DFT results

According to HSE, Al4Ni2PtRu (110) (P4mm, tetragonal) (d_slab = 6.4 Å) has a work function of 4.82 eV. At the r²SCAN level, the (001) surface of perovskite SrIrO3 (Pnma) (8.3 Å film) shows a work function of 5.21 eV. Experimentally, SrIrO3 (orthorhombic perovskite, Pnma) has a work function of 5.3 eV (film, XPS secondary electron cut-off). At the r²SCAN level, Cu7Nb6 (10-11) (R-3m, rhombohedral) (d_slab = 8.4 Å) shows a work function of 3.91 eV. At the HSE level, Ag2Mg6Pt (10-10) (P-3m1, trigonal) (d_slab = 4.1 Å) (remark: doubtful) shows a work function of 3.37 eV. At the HSE level, N4Ta2TiW (11-20) (P3m1, trigonal) (d_slab = 5.8 Å) shows a work function of 4.46 eV. According to GGA-PBEsol, the (101) surface of ScV4Ru5 (P4/mmm) (11.8 Å film) has a work function of 4.10 eV. According to GGA-PBEsol, AlMoRu2 (110) (P4/mmm, tetragonal) (d_slab = 4.2 Å) has a work function of 4.83 eV. At the r2SCAN+rVV10 level, LaPt2ScZn (100) (I-4m2, tetragonal) (d_slab = 8.1 Å) shows a work function of 3.49 eV.